When sillimanite (Al2SiO5) is calculated with DFT-LDA (remark: doubtful: it includes the strain energy of another functional's geometry), the heat of formation is -3.29 eV atom⁻¹. Measurements on it find a formation enthalpy of -2587.8 kJ/mol, or -3.3525 eV/atom (sillimanite, 298 K). When a two-dimensional (2D) nanosheet of beta-gallium(II) sulfide (3 layers thick) is calculated with DFT-LDA, the VBM depth below vacuum is 5.95 eV. As measured, GaS (P63/mmc) has an ionisation energy of 6.5 eV (ultraviolet photoemission in ultrahigh vacuum). When the Mo2W(010) surface in Fmmm (6.7 Å thick) is calculated with r²SCAN, the WF is 4.81 eV. We ran TPSS on a two-dimensional (2D) nanosheet of InBi2SbS6 in Cm (2 layers thick) and found that its calculated minimum direct band gap is 1.107 eV. We ran r²SCAN on a (001) slab of ZrO2 (zirconium dioxide) in Pnma (9.7 Å thick) and found that its calculated minimum direct band gap is 4.550 eV. When bulk ZrO2 (monoclinic, P21/c) is measured, the smallest direct gap is 5.3 eV (electron energy loss spectroscopy). When AlGa5Sb4As2 in C2 is calculated with r²SCAN, the hole effective mass m_h* harmonically averaged over directions is 0.102 mₑ and the ΔE_mix vs. C222 Ga5AlSb6 and C222 Ga5AlAs6 is 15.57 meV/atom. When the InBP2(11-20) surface in R3m (9.1 Å thick) is calculated with revPBE, the electron affinity (EA) is 4.34 eV. We ran PBE+D3(BJ) on a two-dimensional (2D) nanosheet of MgCdCl4 in C2/m (2 layers thick) (remark: doubtful) and found that its hole effective mass m_h* harmonically averaged over directions is 1.721 mₑ. When O substituting for N (next to 3 Sc and 3 Y) in Y2ScInN4 in R3m (25% O) is calculated with GGA-PBEsol, the lattice parameter a is 3.329 Å, the unit cell dimension c is 32.31 Å, the average distance from the dopant site to its 6 nearest neighbors is 2.366 Å and the lattice volume change on a per-atom basis is -1.130 %. When a two-dimensional (2D) nanosheet of BiSbTe3 in P2/m (2 layers thick) is calculated with PBE+D3, the VBM depth below vacuum is 4.72 eV. When a (0001) film of CO2 (about 8 Å thick, with S for the outermost O) is calculated with PBE+D3(BJ), the electron affinity (EA) is 3.27 eV. We ran MACE-MPA-0 (machine-learned potential) on ZnMgSiGeO6 in R3 and found that its second-order elastic constant C44 is 54.53 GPa, its highest zone-center phonon frequency of the computed cell is 706.9 cm⁻¹, its ΔE_mix vs. R3 MgZnGe2O6 and R3 MgZnSi2O6 is 3.165 meV/atom, its Poisson's ratio (Hill) is 0.291, its v_L (polycrystal) is 7.599 km s⁻¹ and its polycrystalline transverse sound velocity is 4.128 km s⁻¹. We ran HSE06@PBE on PtSnS4 in P2/m (-2.25% biaxial strain in the (001) plane ({10-10} of the parent hexagonal lattice)) and found that its calculated widest gap in the density of states around E_F is 1.126 eV and its calculated HOMO-LUMO gap is 1.126 eV. We ran GGA-PBEsol on In2BaSiGe in I4mm and found that its cell volume per atom is 25.3 Å³ per atom. We ran GGA-PBE on TiSiO4 (titanium orthosilicate) in C2 and found that its heat of formation is -2.89 eV atom⁻¹. When La3SrSi8 in C222 is calculated with DFT-LDA, the heat of formation is -0.65 eV atom⁻¹. We ran GGA-PBE on the Si3C2Ge(100) surface in I-4m2 (4.9 Å thick) and found that its surface energy per unit area is 1.35 J m⁻². We ran GGA-PBEsol on the h-magnesia(11-20) surface (10.5 Å thick) and found that its calculated minimum direct band gap is 3.061 eV. Experimentally, bulk MgO (Fm-3m) has a band gap of 7.8 eV. When Mg substituting for Ti (site 1 of 2) in HfTiSi3Ge in Cm (1 in 4) is calculated with r2SCAN+rVV10, the density of states N(E) averaged over approximately E_F ± 0.4 eV is 0.224 states/eV per atom. We ran r²SCAN on Ge substituting for Sb (6-fold site) in a sheet of Sb2Se3 (12.5% Ge) (remark: doubtful) and found that its electron affinity (EA) is 5.02 eV. When AgRh in P4/mmm is calculated with GGA-PBEsol, the net magnetization is 0.31 μB per atom. We ran r²SCAN on Ti2CN in R-3m and found that its density of states N(E) averaged over approximately E_F ± 0.4 eV is 0.303 states/eV per atom. We ran r²SCAN on an In_Ga center (site 2 of 2) in AlGaAs2 in P1 (1 in every 8 substituted) and found that its lattice parameter a is 4.032 Å, its unit-cell edge length b is 6.975 Å, its unit cell dimension c is 6.981 Å, its average distance from the dopant site to its 4 nearest neighbors is 2.606 Å and its lattice volume change on a per-atom basis is 1.403 %. When a sheet of H2NiO2 in P-3m1 (2 layers) is calculated with PW91, the electron affinity (EA) is 1.42 eV. We ran GGA-PBE on the NaCsF2(11-20) surface in R-3m (7.6 Å thick) and found that its VBM depth below vacuum is 5.63 eV. We ran GGA-PBE on γ-Ge3N4 in Fd-3m and found that its calculated band gap E_g is 2.18 eV. When a Sn_Nb center in NbTaLi2O6 in R3 (1 in every 4 substituted) is calculated with GGA-PBEsol, the total spin magnetic moment of the cell is 0.999 μB and the largest local magnetic moment (spin contribution) is 0.148 μB. When the Al4PAs2Sb(010) surface in Cm (6.1 Å thick) is calculated with optB88-vdW, the calculated band gap E_g is 0.49 eV. We ran GGA-PBE on PtNiSi2 in Pmn21 and found that its heat of formation is -0.56 eV atom⁻¹. When ReSTe in R3m is calculated with LDA (VWN), the density of states N(E) averaged over approximately E_F ± 0.2 eV is 0.744 states/eV per atom and the average Fermi velocity is 3.246 10⁵ m/s. When a two-dimensional (2D) nanosheet of rhombohedral chromium trichloride (2 layers thick) is calculated with LDA (VWN)+U, the largest local magnetic moment (spin contribution) is 2.913 μB. We ran HSE on a two-dimensional (2D) nanosheet of Sb2S3 (antimony sulfide) in Pnma (number of layers: 1) and found that its calculated band gap E_g is 1.76 eV. In experiments on bulk Sb2S3 (orthorhombic stibnite, Pnma), the band gap is 1.7 eV (single crystal, optical absorption).